Computed values

| crystal | space group | case | functional | remark | result | experimental value |
|---|---|---|---|---|---|---|
| orthorhombic Li₃CoO₄ | Cmmm, no. 65 | at the lattice parameters of Li₃IrO₄ | AM05+SOC | - | max. atomic spin moment ms 1.205 μB; largest orbital moment magnitude on any atom 0.033 μB | - |
| CuO | P42/mmc | - | MACE-MPA-0 (machine-learned potential) | without LO-TO splitting | top zone-centre optical mode 459 1/cm | CuO (monoclinic tenorite, C2/c): highest zone-centre phonon = 633.5 cm⁻¹ (powder, in situ Raman) |